Simulation summary

L12 VNi3 (Pm-3m); r2SCAN meta-GGA; volume: 11.0 Å³ per atom; vs expt.: VNi3 (I4/mmm): volume = 11.14 Å³/atom (diffraction)